{"compound": "Cs2K3NaH4F2", "space_group": "C2", "method": "DFT (PBEsol)", "remark": "without LO-TO splitting", "highest zone-center phonon frequency [cm-1]": 871}
{"compound": "ZnTlAlSe3Te", "space_group": "P1", "method": "DFT (PBEsol)", "remark": "without LO-TO splitting", "highest zone-center phonon frequency [cm-1]": 346}
{"compound": "ScCoRhSi2", "space_group": "I-4m2", "method": "SevenNet-l3i5 (machine-learned potential)", "remark": "without LO-TO splitting", "highest zone-center phonon frequency [cm-1]": 476}
{"compound": "Pt3MgO6", "space_group": "Cmmm", "method": "DFT (r2SCAN)", "remark": "without LO-TO splitting", "highest zone-center phonon frequency [cm-1]": 739}
{"compound": "ScZr3O", "space_group": "Pm-3m", "method": "DFT (PBEsol)", "remark": "without LO-TO splitting", "highest zone-center phonon frequency [cm-1]": 472}
{"compound": "Fe2AlGa3O8", "space_group": "R-3m", "method": "MACE-MPA-0 (machine-learned potential)", "remark": "not the ground state; without LO-TO splitting", "highest zone-center phonon frequency [cm-1]": 661}
{"compound": "AlB7N8", "space_group": "P3m1", "method": "DFT (r2SCAN)", "remark": "without LO-TO splitting", "highest zone-center phonon frequency [cm-1]": 1279}
{"compound": "Ga4N3As", "space_group": "P3m1", "system": "+3% uniaxial strain along [1-100]", "method": "DFT (PBEsol)", "remark": "without LO-TO splitting", "highest zone-center phonon frequency [cm-1]": 625}
{"compound": "CaSnS2", "space_group": "P4/mmm", "method": "hybrid DFT (HSE06)", "remark": "without LO-TO splitting", "highest zone-center phonon frequency [cm-1]": 218}
{"compound": "Zn3BiI3", "space_group": "Pm", "method": "DFT (PBEsol)", "remark": "without LO-TO splitting", "highest zone-center phonon frequency [cm-1]": 213}
{"compound": "MgZnTe2", "space_group": "Pmn21", "method": "DFT (r2SCAN)", "remark": "without LO-TO splitting", "highest zone-center phonon frequency [cm-1]": 269}
{"compound": "MgSnN2", "space_group": "P3m1", "method": "DFT (r2SCAN)", "remark": "without LO-TO splitting", "highest zone-center phonon frequency [cm-1]": 674}
{"compound": "1T-HfS2", "space_group": "P-3m1", "system": "+0.5% biaxial strain in the (0001) plane", "measured": "unstrained HfS2 (1T, P-3m1): highest zone-centre phonon 340.2 cm⁻¹ (300 K, Raman scattering)", "method": "PET-OMat-S+D3(BJ) (machine-learned potential)", "remark": "without LO-TO splitting", "highest zone-center phonon frequency [cm-1]": 333}
{"compound": "B2 CoAl", "space_group": "Pm-3m", "system": "+2% biaxial strain in the (111) plane", "method": "DFT (PBEsol)", "remark": "without LO-TO splitting", "highest zone-center phonon frequency [cm-1]": 349}
{"compound": "NbMn4Pb", "space_group": "F-43m", "method": "HSE12s", "remark": "without LO-TO splitting", "highest zone-center phonon frequency [cm-1]": 332}
{"compound": "CaO", "space_group": "F-43m", "measured": "CaO (Fm-3m): highest zone-centre phonon 311 cm⁻¹", "method": "DFT (r2SCAN)", "remark": "without LO-TO splitting", "highest zone-center phonon frequency [cm-1]": 384}